{"formula": "CuSn3O4", "sg": "P4mm", "case": "ε_biax = -1.6% in the (100) plane", "xc": "LDA", "remark": "doubtful: the run may have ended in a false, metastable or unconverged electronic or spin state", "net magnetic moment μ [Bohr magnetons per atom]": 0.04}
{"formula": "Mo2ZrHfSi2", "sg": "Pmc2_1", "case": "ε_biax = -1.6% in the (001) plane", "xc": "MS2", "calculated bandgap [eV]": 0.00}
{"formula": "Nb3CN2", "sg": "C2/m", "case": "ε_biax = -1.5% in the (001) plane", "xc": "PBEsol", "longest C–neighbour distance in the first coordination sphere [Å]": 2.188, "(001) out-of-plane strain [%]": 1.269}
{"formula": "niobium dioxide", "sg": "C2/m", "case": "-1.5% uniaxial strain parallel to [001]", "observed": "unstrained NbO2 (I41/a): band gap = 0.88 eV", "xc": "PBE", "calculated bandgap [eV]": 0.00}
{"formula": "Ba2ZrTiO6", "sg": "Pmm2", "xc": "PBEsol", "enthalpy of formation [eV atom⁻¹]": -3.30}
{"formula": "Cd2WGeO6", "sg": "R3", "xc": "PET-MAD-S 1.6 (machine-learned potential)", "wavenumber of the lowest-lying optical phonon at the Brillouin zone centre (negative if imaginary) [1/cm]": 91.23}
{"formula": "Ni3Pd2", "sg": "C2/m", "case": "spin polarisation off", "xc": "WC", "remark": "doubtful", "DOS within ~0.4 eV of E_F [states/eV per atom]": 1.981}
{"formula": "GeSi4C5", "sg": "R3m", "case": "ε_biax = -1.5% in the (0001) plane", "xc": "PBE", "(0001) out-of-plane strain [%]": 0.298}
{"formula": "CoVSi", "sg": "F-43m", "case": "ε_biax = -3% in the (001) plane", "xc": "PBEsol", "remark": "doubtful", "mean high-frequency relative permittivity": 28.51, "mean long-wavelength refractive index": 5.339}
{"formula": "trigonal dititanium carbide", "sg": "R-3m", "case": "ε_biax = -0.5% in the (10-10) plane", "xc": "MACE-MPA-0 (machine-learned potential)", "volume [Å3/atom]": 13.1}
{"formula": "SiC", "sg": "P-6m2", "case": "-1% uniaxial strain along [1-100]", "observed": "SiC (6H, P63mc): density = 3.22 g/cm³ (ceramic, commercial pressure-densified, proprietary additives)", "xc": "r2SCAN+rVV10", "unit-cell edge length a [Å]": 3.058, "c-axis lattice parameter [Å]": 6.830, "calculated density [g cm⁻³]": 2.391, "mean nearest-neighbour distance [Å]": 1.768, "smallest first-neighbour distance of carbon [Å]": 1.768, "longest C–neighbour distance in the first coordination sphere [Å]": 1.774}
{"formula": "HfNbW2Si4", "sg": "Pmm2", "xc": "r2SCAN", "volume [Å3/atom]": 15.8}
{"formula": "tetragonal STO", "case": "ε_biax = +1.5% in the (001) plane", "observed": "unstrained SrTiO3 (perovskite, I4/mcm): band gap = 3.26 eV (single crystal, 3 K, optical absorption)", "xc": "GLLB-SC", "calculated bandgap [eV]": 3.89}
{"formula": "Al3Pt2", "sg": "P-3m1", "xc": "PBE", "ρ_0λ along c [10⁻¹⁶ Ω m²]": 27.71}
{"formula": "Cr4Zn3CdO12", "sg": "Im-3", "xc": "PBE+U", "net magnetic moment μ [Bohr magnetons per atom]": 0.40}
{"formula": "SnPbK2F6", "sg": "P4/mmm", "xc": "r2SCAN", "volume [Å3/atom]": 21.1}
{"formula": "Y2GeSiO7", "sg": "Pm", "xc": "PBEsol", "remark": "doubtful", "hole effective mass m_h* harmonically averaged over directions [m₀]": 5.958}
{"formula": "rutile (titanium dioxide)", "observed": "a = 4.593 Å (rutile), density = 4260 kg/m³ (rutile, 298 K)", "xc": "PBEsol", "unit-cell edge length a [Å]": 4.594, "c-axis lattice parameter [Å]": 2.943, "calculated density [g cm⁻³]": 4.271, "mean nearest-neighbour distance [Å]": 1.944}
{"formula": "Cd4Mg3S2Se5", "sg": "R3m", "xc": "PBE", "volume [Å3/atom]": 27.4}
{"formula": "fluorite-type cobalt disilicide", "sg": "Fm-3m", "observed": "Young's modulus = 160 GPa, C11 = 225 GPa (single crystal, 298 K, ultrasonic), C12 = 138 GPa (single crystal, 298 K, ultrasonic)", "xc": "LDA", "DOS within ~0.2 eV of E_F [states/eV per atom]": 0.330, "mean carrier speed at the Fermi energy [10⁵ m/s]": 7.756, "Voigt–Reuss–Hill shear modulus [GPa]": 76.75, "isotropic Young's modulus in the Voigt–Reuss–Hill (VRH) scheme [GPa]": 204.4, "elastic constant C11 [GPa]": 274.5, "elastic constant C12 [GPa]": 166.6}
{"formula": "Mg2PBr", "sg": "R3m", "case": "on the lattice of Mg2AsBr", "xc": "PBE+D3(BJ)", "Voigt–Reuss–Hill shear modulus [GPa]": 11.84, "isotropic Young's modulus in the Voigt–Reuss–Hill (VRH) scheme [GPa]": 30.57, "elastic constant C11 [GPa]": 57.70, "elastic constant C12 [GPa]": 26.73, "elastic constant C13 [GPa]": 10.60}
{"formula": "NbTaN2", "sg": "P-6m2", "xc": "r2SCAN", "remark": "doubtful: it includes the strain energy of another functional's geometry", "enthalpy of formation [eV atom⁻¹]": -1.33}
{"formula": "Al2TaNbO8", "sg": "I-4m2", "xc": "MACE-MPA-0 (machine-learned potential)", "volume [Å3/atom]": 11.0}
{"formula": "AlInO3", "sg": "R3c", "xc": "SevenNet-l3i5 (machine-learned potential)", "enthalpy of formation [eV atom⁻¹]": -2.23}
{"formula": "BaLiAs", "sg": "P-6m2", "case": "under biaxial strain of +2.4% in the (0001) plane, other dimensions fixed", "xc": "PBEsol", "wavenumber of the lowest-lying optical phonon at the Brillouin zone centre (negative if imaginary) [1/cm]": 70.01}
{"formula": "Co3Ir2", "sg": "Immm", "case": "ε_biax = -0.75% in the (001) plane", "xc": "PBE", "unit-cell edge length a [Å]": 2.627, "lattice parameter b [Å]": 3.621, "c-axis lattice parameter [Å]": 13.01, "calculated density [g cm⁻³]": 15.06, "mean nearest-neighbour distance [Å]": 2.477, "smallest first-neighbour distance of cobalt [Å]": 2.391}
{"formula": "Rb5CuSe3", "sg": "P-62m", "case": "+1% biaxial strain in the (11-20) plane", "xc": "PBE", "remark": "without LO-TO splitting", "highest Γ-point phonon frequency [1/cm]": 168}
{"formula": "PdCdO2", "sg": "Pmna", "xc": "SevenNet-0 (machine-learned potential)", "enthalpy of formation [eV atom⁻¹]": -0.73}
{"formula": "ScCoTe", "sg": "P-43m", "xc": "PBE", "calculated bandgap [eV]": 0.00}
{"formula": "NbTaCN", "sg": "P4/mmm", "case": "ε_biax = -2.4% in the (100) plane", "xc": "BLYP", "volume [Å3/atom]": 11.2}
{"formula": "AlGaN2", "sg": "P3m1", "case": "ε_biax = -0.5% in the (0001) plane", "xc": "GW (G0W0@PBEsol)", "calculated bandgap [eV]": 4.33}
{"formula": "Al5Cu2Rh5Ti2", "sg": "P4mm", "xc": "SevenNet-l3i5 (machine-learned potential)", "wavenumber of the lowest-lying optical phonon at the Brillouin zone centre (negative if imaginary) [1/cm]": 43.91}